Simulation summary

Zr₄AsC₂S in P6̄m2 was studied in DFT-r2SCAN, where its volume equals 16.0 Å³/atom.

Within DFT-PBEsol, AuAgBr₆ in R3̄ is found to have a volume of 28.0 Å³/atom.

Ta₄SiCN₂ in Pmm2 was studied in DFT-PBEsol, where its volume equals 12.2 Å³/atom.

CaSnO3 in Pnma was studied in PET-OMat-S+D3(BJ) (machine-learned potential), where its volume equals 12.6 Å³/atom. Experiment gives CaSnO3 (Pnma) a volume of 12.42 Å³/atom (diffraction).